Formula  Space group  Case  Theory  Remark  Calculated band gap Eg [eV]  experimental value
intermetallic LiMnAu2  Fm-3m  -  WC  -  0.00  -
ThCr2Si2-type NpFe2Ge2  -  -  LDA  -  0.00  -
potassium sodium cerium chloride (KNaCeCl6)  Cm  -  N12-SX  -  3.96  -
intermetallic SrCoAl2  P21/m  -  r2SCAN+rVV10  -  0.00  -
Li7Sn  P-1  -  HSE06  -  0.00  -
Bi1 Ca4 N2 Sb1 Zn2  I4/mmm  -  r²SCAN  -  0.00  -
barium thallium niobium oxide (Ba2TlNbO6)  R-3  under uniaxial strain of +0.8% in the [0001] direction  HSE06  -  3.69  -
rubidium copper chromium chloride (Rb2CuCrCl6)  P-3m1  up-up-down spin configuration  PBEsol  -  0.68  -
YNiO2  P4/mmm  on the lattice of LaNiO2  LDA  -  0.00  -
manganous oxide (MnO)  R-3m  -3.6% (0001) biaxial strain  HSE06  -  3.29  unstrained MnO (Fm-3m): band gap 3.6 eV
CsAlSe2  C2/c  -  DD-r2SCANH  -  4.80  -
Fe5Co6In  Immm  -1.6% biaxial strain in the (001) plane  HISS  -  0.00  -
intermetallic W2Ta3Ni  P4/mmm  under +2.25% shear between [001] and [100]  HSE06  -  0.00  -
ordered Rb0.5K0.5P3  I422  -  PBEsol  -  0.89  -
2H-gallium monosulfide  -  P = 1 GPa  HSE06+D3  -  2.37  GaS (P63/mmc) at ambient pressure: band gap 2.4 eV (approximate)
ordered Cd0.75Hg0.25S  R3m  +3% (11-20) biaxial strain  mBJ  -  1.55  -
Ca1 O6 Sn1 Te1  P312  -  RS-DDH  -  5.72  -
intermetallic Hf5Pd3  P4/mmm  -  PBEsol+DMFT  -  0.00  -
Ga5As2Sb3  I-4m2  +2.4% uniaxial strain along [110]  GW (G0W0 from r2SCAN)  -  0.81  -
ScGe2BiSe5  R3m  -  HSE06  -  0.36  -
PdNb2S6  C2/m  -1% uniaxial strain along [010]  r2SCAN+D3(BJ)  -  0.00  -
matlockite-type BaFI  P4/nmm  -  HSE06  -  4.91  -
Ba3TaTi2O9  P-3m1  -  HSE06  -  0.00  -
Te2Se  R3m  -  LDA  -  0.39  -
thallium zinc fluoride (Tl2ZnF4)  I4/mmm  -1% (001) biaxial strain  HSE06  -  4.85  -
HNiSe2  Pmn21  -  BEEF-vdW  -  0.00  -
In8AlGaP6Sb4  C2  +3% shear strain between [100] and [010]  HSE06  -  0.58  -
magnesium cadmium telluride (MgCd2Te3)  Cm  ordered, space group Cm  r²SCAN  -  1.67  -
yttrium copper tin sulfide (YCuSn2S4)  P2/m  -  HSE06  -  1.11  -
GeTi2C2Sn  I-4m2  -  HSE06  doubtful  0.22  -
carbon dioxide (CO2)  Cc  -  PBE0  -  10.16  -
Al1 Ga3 N1 P3  Amm2  -  PBEsol  -  0.00  -